First-principles data

Zn5S3Te2 in C2 (+1.5% uniaxial strain along [010]) was studied in DFT-PBEsol, where its strain energy per atom equals 0.813 meV per atom and its tension-positive uniaxial stress equals 0.791 GPa.

Within rVV10, AgCaSeCl in R-3m, no. 166 (-1.5% biaxial strain in the (0001) plane) is found to have a calculated minimum direct band gap of 1.367 eV.

MgZn7S4Se4 in P3m1 was studied in PET-OMat-S (machine-learned potential), where its elastic stiffness coefficient c44 equals 23.85 GPa, its Poisson's ratio from the Hill-averaged bulk and shear moduli equals 0.296, its longitudinal sound velocity vl (polycrystalline) equals 4.751 km s⁻¹, its polycrystalline transverse sound velocity equals 2.556 km s⁻¹ and its Debye temperature derived from elastic moduli equals 302.0 K.

Within HSE03, ZrNi2Zn3 in P6/mmm is found to have a softest optical mode frequency at q = 0 (negative if unstable) of 34.97 cm⁻¹.

intermetallic NiAgAl4 in P4/mmm, no. 123 was studied in DFT-HSE06, where its E_form equals -0.26 eV per atom.

Within DFT-r2SCAN, titanium tantalum germanide (Ti3TaGe2) in P2/m, no. 10 is found to have a cell volume per atom of 16.0 A^3/atom.

Within DFT-PBEsol, Ga3SbN3As in P3m1, no. 156 (on the lattice of Ga3AlN3As) (remark: doubtful: this method may have relaxed the cell to another structure than the given one; without LO-TO splitting) is found to have a maximum zone-center phonon frequency (no LO-TO splitting) of 668 cm⁻¹.

Within QSGW, indium aluminum phosphide (InAlP2) in P3m1, no. 156 is found to have a calculated minimum direct band gap of 2.743 eV. In experiments on In0.5Al0.5P (zincblende random alloy, F-43m), the smallest direct gap is 2.6 eV (film, low-temperature optical absorption).

Within PBE0, silver thallium telluride (AgTlTe) in Pnma, no. 62 is found to have a calculated minimum direct band gap of 1.766 eV.

Within DFT-r2SCAN, BaPdInSn2 in I4mm is found to have a lattice parameter along the a axis of 4.901 Å, a unit-cell parameter c of 11.35 Å, a density ρ of 7.261 g/cm3 and a mean nearest-neighbor separation of 2.875 Å.

Ag4Zn2SnGeS8 in P1 was studied in PET-OMat-S (machine-learned potential), where its GH equals 18.49 GPa, its Young's modulus (Voigt–Reuss–Hill average) equals 49.89 GPa, its largest normal-mode wavenumber at the simulation cell's Brillouin-zone center equals 349.3 cm⁻¹, its mixing energy relative to Ag2ZnSnS4 and Ag2ZnGeS4 in the Pc structure equals 2.222 meV per atom, its Poisson's ratio from the Hill-averaged bulk and shear moduli equals 0.349 and its longitudinal sound velocity vl (polycrystalline) equals 4.171 km s⁻¹.

NbRh2Pt in P4/mmm was studied in DFT-r2SCAN, where its D(E) averaged from about 0.2 eV below to about 0.2 eV above EF equals 0.652 states/eV per atom, its Fermi-surface average of vF equals 3.832 10⁵ m/s, its ħω_p (directional average) equals 4.854 eV, its Drude plasma frequency for light polarized in the basal plane equals 4.937 eV, its unscreened plasma frequency along c equals 4.683 eV and its ρ0λ averaged over transport directions equals 10.20 10⁻¹⁶ Ω m².

Within rSCAN, MgZn2O3 in I-4m2 (at 10 GPa) is found to have a calculated minimum direct band gap of 2.127 eV. In the lab, MgZn2O3 (alloy, P63mc) shows a band gap of 3.99 eV (film, optical transmission).

Within PET-OMAD-S+D3(BJ) (machine-learned potential), Sb4Se4TeS in P2/m, no. 10 is found to have a GH of 23.57 GPa, a Young's modulus (Voigt–Reuss–Hill average) of 61.13 GPa, a largest normal-mode wavenumber at the simulation cell's Brillouin-zone center of 199.5 cm⁻¹, a mixing energy relative to Sb2Se2Te and Sb2Se2S in the R-3m structure of 17.07 meV per atom and a Poisson's ratio from the Hill-averaged bulk and shear moduli of 0.297.

Within BLYP, Sr3BeN2O in P4/mmm is found to have a directional harmonic mean hole mass ⟨1/mh*⟩⁻¹ of 0.757 m_0.

Within r²SCAN+D4, lanthanum indium oxide in R-3c, no. 167 is found to have a largest normal-mode wavenumber at the simulation cell's Brillouin-zone center of 654.2 cm⁻¹.